According to DFT (PBEsol), SrCaZr2O6 [Fm-3m] has a Hill shear modulus of 91.05 GPa, an isotropic Young's modulus in the Voigt–Reuss–Hill (VRH) scheme of 230.8 GPa, a c11 of 348.0 GPa, a c12 of 74.47 GPa and a c44 of 68.97 GPa.

At the DFT (PBE) level, intermetallic PtNiCu2Al4 [#25] (under +6.75% shear between [001] and [010]) (remark: doubtful) shows a stress in shear of 1.424 GPa.

At the optB88-vdW level, Nb2Re2Se7Te [#6] (under biaxial strain of +1.5% in the (001) plane) shows a mean density of states in a window of roughly ±0.4 eV centred on E_F of 0.565 states/eV per atom.

At the GW (G₀W₀@PBE) level, barium ditelluride [#140] (under biaxial strain of +1% in the (001) plane) shows a computed band gap E_g of 1.0 eV.

In the lab, NaI (Fm-3m) shows a volume of 33.90 Å³/atom (diffraction). According to DFT (r2SCAN), rock-salt sodium iodide has an atomic volume of 34 A^3/atom.

As measured, unstrained CdF2 (Fm-3m) has a highest zone-centre phonon of 315 cm⁻¹ (300 K, Raman scattering). According to DFT (PBEsol), fluorite cadmium fluoride [#225] (-4.5% strain along the [110] axis, no transverse cell relaxation) (remark: without LO-TO splitting) has a highest optical phonon frequency at Γ of 338 cm⁻¹.

At the DFT (r2SCAN) level, KLaZr2O6 (potassium lanthanum zirconium oxide) [#25] (remark: doubtful) shows an effective mass of electrons of 0.72 m_0.

According to DFT (LDA), GaAlAsSb [#156] has a Hill shear modulus of 35.67 GPa, an isotropic Young's modulus in the Voigt–Reuss–Hill (VRH) scheme of 90.26 GPa, a c11 of 117.9 GPa, a c12 of 43.09 GPa and a c13 of 29.95 GPa.

At the DFT (r2SCAN) level, intermetallic MnFe2Pd3 [#10] shows a total magnetic moment per atom of 1.9 μB/atom.

At the MACE-MPA-0 (machine-learned potential) level, zirconium silicon sulfide [#129] shows a c44 of 109.3 GPa, a Poisson's ratio from the Hill-averaged bulk and shear moduli of 0.196, a speed of sound (longitudinal, polycrystalline) of 7.641 km s⁻¹, a polycrystalline transverse sound velocity of 4.698 km s⁻¹ and a Debye temperature from elastic wave velocities of 602.5 K.

At the rVV10 level, VFeP2S6 [C2] (at 1 GPa) shows an atomic volume of 19 A^3/atom.

At the SevenNet-0 (machine-learned potential) level, RuZr3Ni2Si3 (ruthenium zirconium nickel silicide) [#156] (remark: without LO-TO splitting) shows a highest optical phonon frequency at Γ of 316 cm⁻¹.